Co2TiSi (space group Fm-3m) was studied in GGA-PBE, where its E_f equals -0.67 eV atom⁻¹. In experiments on Co2TiSi (Fm-3m), the formation enthalpy is -245 kJ/mol (give or take 0.018, at 298 K, by direct synthesis calorimetry).
triclinic AgO8TlW2 (space group P-1) was studied in HSE, where its computed minimum vertical gap between the valence and conduction bands equals 1.60 eV.
tetragonal FeLaO3 (space group I4/mcm) was studied in r²SCAN+U, where its computed minimum vertical gap between the valence and conduction bands equals 2.84 eV.
Within r²SCAN+rVV10, tetragonal F4KSb (space group P-421m) is found to have a net magnetic moment μ of 0.00 μB per atom.
Within r²SCAN+U, tetragonal F4FeRb (space group I41/a) is found to have a maximum local moment m_max of 3.89 μB, a volume magnetization μ0M of 0.00 T and a FM stabilisation energy against the most favourable competing order of -2.3 meV per magnetic atom.
Within r²SCAN+rVV10, tetragonal Na2Se (space group P4/nmm) is found to have a volume of 24.0 Å³ per atom. In experiments on Na2Se (Fm-3m), the volume is 26.31 Å³/atom (diffraction).
O3-NaO2Sc (space group R-3m) was studied in PBE0, where its net magnetic moment μ equals 0.00 μB per atom.
Within r²SCAN, tetragonal BCo2Ga2Mn4 (space group I4/mmm) is found to have a computed energy gap of 0.00 eV.
rhombohedral CoCuMn2Sb2 (space group R3m) was studied in r²SCAN, where its maximum local moment m_max equals 3.92 μB, its volume magnetization μ0M equals 0.90 T, its Fermi-level spin polarization magnitude equals 71 % and its FM stabilisation energy against the most favourable competing order equals 125 meV per magnetic atom.
triclinic LiLu5O12Ti2 (space group P-1) was studied in r²SCANh, where its E_f equals -3.61 eV atom⁻¹.
Within r²SCAN, monoclinic As4CoCr3Sr2 (space group C2/m) is found to have a net magnetic moment μ of 0.90 μB per atom.
CsFeF6 (space group R-3) was studied in r²SCAN, where its computed energy gap equals 2.53 eV.
Within optB86b-vdW, 1T-GeS2 is found to have a net magnetic moment μ of 0.00 μB per atom.
Within r²SCAN, PbF4 (space group P6222) is found to have a computed minimum vertical gap between the valence and conduction bands of 1.22 eV.
Within r²SCAN+U, orthorhombic CrLi2O3 (space group Fdd2) is found to have a maximum local moment m_max of 1.70 μB, a volume magnetization μ0M of 0.46 T and a FM stabilisation energy against the most favourable competing order of 9 meV per magnetic atom.
rhombohedral Cr2MgMn2Se6 (space group R-3) was studied in r²SCAN, where its E_f equals -0.93 eV atom⁻¹.
Within r²SCAN, hexagonal CoO3Rb (space group P63/mmc) is found to have a net magnetic moment μ of 0.40 μB per atom.
Within GGA-PBE, cubic HoLiPtSn (space group F-43m) (remark: 4f levels left out) is found to have a computed minimum vertical gap between the valence and conduction bands of 1.27 eV.
monoclinic BrFeO (space group P21/c) was studied in r²SCAN+U+rVV10, where its maximum local moment m_max equals 3.70 μB, its volume magnetization μ0M equals 0.00 T and its FM stabilisation energy against the most favourable competing order equals -168 meV per magnetic atom.
orthorhombic Cl8STe (space group Fmm2) was studied in r²SCAN+D4, where its net magnetic moment μ equals 0.00 μB per atom.
Within r²SCAN, trigonal ordered Hf0.5Zr0.5Os2 (space group P-3m1) is found to have an E_f of -0.43 eV atom⁻¹.
Within r²SCAN+U, orthorhombic F6FeMgNa (space group Pmma) is found to have a crystal density of 3.21 g/cm3 and a formation energy with respect to competing phases of 27 meV/atom.
Cu4WSe5 (space group I-4) was studied in r²SCAN+rVV10, where its net magnetic moment μ equals 0.00 μB per atom.
triclinic Co3IrO12Sr4 (space group P1) was studied in r²SCAN+U, where its maximum local moment m_max equals 2.81 μB, its volume magnetization μ0M equals 0.00 T and its FM stabilisation energy against the most favourable competing order equals -17 meV per magnetic atom.